Task: estimate the r²SCAN result for a sulvanite Cu₃NbTe₄(100) slab.
Answer: ionization energy 4.55 eV

Task: estimate the r²SCAN result for cubic Eu₂RuH₆ in Fm-3m.
Answer: volume 11.5 Å^3/atom

Task: estimate the the study of a defect (r2SCAN, against HSE06's band edges, with one trapped carrier's self-interaction removed) result for a Rb interstitial defect in orthorhombic Ti₃W₂O₁₂ in Pbcn.
Answer: defect formation energy (DFE) with EF at the center of the band gap, under defect-favoring growth conditions 0.36 eV and midgap interstitial formation energy E_form relative to the elemental phase -3.09 eV

Q: What does r²SCAN give for La17CrSn6O36 in P1 (remark: the magnetic order is undecided)?
A: The magnetic moment per atom is 0.05 μB/atom.

Task: estimate the r²SCAN result for hexagonal DyGa₂ in P6/mmm.
Answer: volume 20.6 Å^3/atom
In experiments on it, the volume is 20.70 Å³/atom (diffraction).

Task: estimate the r²SCAN result for Ta3MnFe8 in P3m1.
Answer: B0 180 GPa

Task: estimate the r²SCAN result for a monoclinic Mg₄Ti₅GeO₁₆(10-1) slab in Cm.
Answer: surface energy per unit area 1.14 J/m^2

Task: estimate the r²SCAN result for monoclinic Na₂MgSiO₄ in Pc.
Answer: volume 12.6 Å^3/atom
Experimentally, it has a volume of 12.65 Å³/atom (diffraction).